DFT results

With PBEsol, we obtain for the (10-10) surface of Ga3PAs2 (space group P63mc) (6.8 Å film) a conduction band minimum below the vacuum level of 3.95 eV.
Calculations on the (11-20) surface of Ga2PAs (space group P3m1) (3.9 Å film) with PBEsol yield a conduction band minimum below the vacuum level of 3.84 eV.
With LDA, we obtain for a sheet of SiH (space group P-3m1) (2 layers) a conduction band minimum below the vacuum level of 3.28 eV.
Calculations on the (11-20) face of cesium hexafluorobromate (space group R-3) (11.9 Å thick film) with HSE06@PBE yield a conduction band minimum below the vacuum level of 3.94 eV.
With PBE, we obtain for the (100) face of ordered PbS0.4Se0.6 (space group I4/mmm) (4.3 Å thick film) a conduction band minimum below the vacuum level of 3.19 eV.
Calculations on a 2D slab of ordered Ga0.5Al0.5Te (space group P3m1) (2L) with MS2 yield a conduction band minimum below the vacuum level of 3.77 eV.
With LDA, we obtain for a 2D slab of SnSb2Te4 (space group R-3m) (thickness 1 layer) a conduction band minimum below the vacuum level of 4.44 eV.
Calculations on a sheet of δ-GaSe (space group P63mc) (3 layers) with PBE0@PBE yield a conduction band minimum below the vacuum level of 3.26 eV. When GaSe (phase not stated) is measured, the electron affinity is 3.35 eV.
With PBE, we obtain for the (110) face of PbSn4Te5 (space group I4/mmm) (6.4 Å thick film) a conduction band minimum below the vacuum level of 3.37 eV.
Calculations on the (10-11) surface of GaAlO3 (space group R-3) (4.0 Å film) with PBEsol yield a conduction band minimum below the vacuum level of 3.61 eV.
Calculations on the (11-20) surface of CdZn4Se5 (space group R3m) (8.1 Å film) with LDA yield a conduction band minimum below the vacuum level of 4.07 eV.
With PBEsol, we obtain for the (100) face of strontium bromide (space group Pnma) (5.8 Å thick film) a conduction band minimum below the vacuum level of 2.79 eV.
Calculations on the Cl_O defect in a sheet of magnesium titanate (substitution level 1/18) with WC (remark: doubtful) yield a conduction band minimum below the vacuum level of 2.18 eV.
Calculations on the (101) face of Cs2SnBr2I4 (space group I4/mmm) (6.8 Å thick film) with vdW-DF2 yield a conduction band minimum below the vacuum level of 5.03 eV.
Calculations on the (11-20) face of GaBAsSb (space group R3m) (3.8 Å thick film) with PBE+D3 yield a conduction band minimum below the vacuum level of 3.89 eV.
With HSE06, we obtain for the (11-20) face of Cd2AsBr (space group P3m1) (9.0 Å thick film) a conduction band minimum below the vacuum level of 4.02 eV.
Calculations on the (001) face of rock-salt sodium bromide (12.1 Å thick film) with PBE yield a conduction band minimum below the vacuum level of 2.24 eV. As measured, NaBr (Fm-3m) has an electron affinity of 0.4 eV (experimental parameter quoted from the review by Poole et al.).
Calculations on the (111) face of diamond-cubic germanium (H-terminated 16.6 Å slab) with PBE yield a conduction band minimum below the vacuum level of 4.22 eV.
Calculations on a (001)-oriented film of zirconium silicate (thickness ≈ 13 Å, S substituted for the outermost O) with PBEsol yield a conduction band minimum below the vacuum level of 4.63 eV.
Calculations on the (110) face of zinc-blende gallium antimonide (8.6 Å thick film) with HSE06 yield a conduction band minimum below the vacuum level of 3.74 eV. Experiment gives the (110) surface of GaSb (F-43m) an electron affinity of 4.06 eV (single crystal, (110) face, photoelectric threshold minus gap).
Calculations on the (11-20) surface of Cd2HgS2Te (space group P3m1) (4.3 Å film) with PBE yield a conduction band minimum below the vacuum level of 3.55 eV.
With PBE, we obtain for the (11-20) face of In2GaAlN4 (space group R3m) (8.3 Å thick film) a conduction band minimum below the vacuum level of 4.49 eV.
With r2SCAN, we obtain for the (001) surface of rutile TiO2 (space group P42/mnm) (7.4 Å film) a conduction band minimum below the vacuum level of 4.02 eV. When TiO2 (rutile, P42/mnm) is measured, the electron affinity is 4 eV (single crystal, derived from Au barrier height, assuming effective mass 9 m0, Au Schottky barrier).
With rev-vdW-DF2, we obtain for a sheet of Sn3V2O8 (space group C2) (1 layer) a conduction band minimum below the vacuum level of 3.60 eV.
Calculations on the (11-20) face of zinc germanium nitride (space group R3m) (6.4 Å thick film) with PBEsol yield a conduction band minimum below the vacuum level of 4.88 eV.
Calculations on a 2D slab of GaTeCl (space group Pnnm) (3L) with HSE06@PBE yield a conduction band minimum below the vacuum level of 4.07 eV.
Calculations on the As_Se defect in a sheet of ordered AlSe0.5S0.5 (substitution level 1/9) with LDA yield a conduction band minimum below the vacuum level of 5.37 eV.
Calculations on the (100) face of In2GaAs3 (space group I-4m2) (8.3 Å thick film) with LDA yield a conduction band minimum below the vacuum level of 4.25 eV.
With optB88-vdW, we obtain for the (001) face of rock-salt lead telluride (space group Fm-3m) (12.9 Å thick film) a conduction band minimum below the vacuum level of 3.77 eV. In experiments on PbTe (Fm-3m), the electron affinity is 4.6 eV.
With LDA, we obtain for a 2D slab of manganese(III) chloride (space group P3212) (thickness 1 layer) (remark: not the ground state) a conduction band minimum below the vacuum level of 6.46 eV.
With LDA, we obtain for the (11-20) face of wurtzite copper(I) chloride (3.8 Å thick film) a conduction band minimum below the vacuum level of 3.65 eV.
Calculations on the (11-20) face of ordered Cd0.25Zn0.75O (space group P3m1) (8.4 Å thick film) with PBE yield a conduction band minimum below the vacuum level of 4.87 eV.